DFT results

monoclinic Sn3GeSi2N8 [Pm, No. 6], Nb_Sn center (site 1 of 3), 1 in 6
functional: PBE
calculated largest spacing between adjacent energy levels near the Fermi level: 1.395 eV
calculated gap between the highest occupied and lowest unoccupied levels: 0.000 eV

GaAlB4As6 [Cm]
functional: PBE
formation energy from the elements: 0.02 eV/atom

GeBiSbTe4 [R3m], sheet, 1 layer
functional: rev-vdW-DF2
electron affinity (EA): 4.33 eV

rhombohedral Ag3Au2Bi [R32, No. 155]
functional: PBE
ρ: 12.88 g/cm3
average nearest-neighbor distance: 2.972 Å
lattice constant a: 5.351 Å
c: 14.45 Å
average bond length from Au to its 12 closest atoms: 3.039 Å
average bond length from Ag to its 12 closest atoms: 3.045 Å

HfTiO4 [P2/c], (001) surface, 7.7 Å film
functional: PBE
surface formation energy: 1.03 J m⁻²

orthorhombic RbYCdAs2 [Cmc21, No. 36]
functional: PET-OMat-S (machine-learned potential)
bulk elastic modulus: 39 GPa

orthorhombic LuYAl2O6 [Imm2, No. 44], Vac_Lu× center, 40-atom cell, from the pure elements
functional: r²SCAN+rVV10
remark: doubtful: it includes the strain energy of another functional's geometry
formation energy E_f: 13.55 eV

trigonal Ca2NCl [P-3m1, No. 164], (11-20)-oriented surface, 3.6 Å film
functional: HSE06@PBE
electron affinity (EA): 1.69 eV

orthorhombic SnSi4Ge3C2 [Imm2, No. 44]
functional: GFN1-xTB (tight binding)
atomic volume: 18.0 Å³/atom

orthorhombic NiGe [Pnma], (010) surface, 5.2 Å film
functional: PBEsol
work function Φ: 4.58 eV

orthorhombic TiTaSi4 [F222, No. 22]
functional: PBE
lattice constant a: 4.824 Å
lattice parameter b: 8.349 Å
c: 8.626 Å
ρ: 6.522 g/cm3
average nearest-neighbor distance: 2.550 Å
minimum distance between any two atoms: 2.530 Å

Sb2SeTe2 [R3m]
functional: PBE+D4
atomic volume: 29.6 Å³/atom
observed: Sb2SeTe2 (R-3m): volume 30.32 Å³/atom (302 K, diffraction)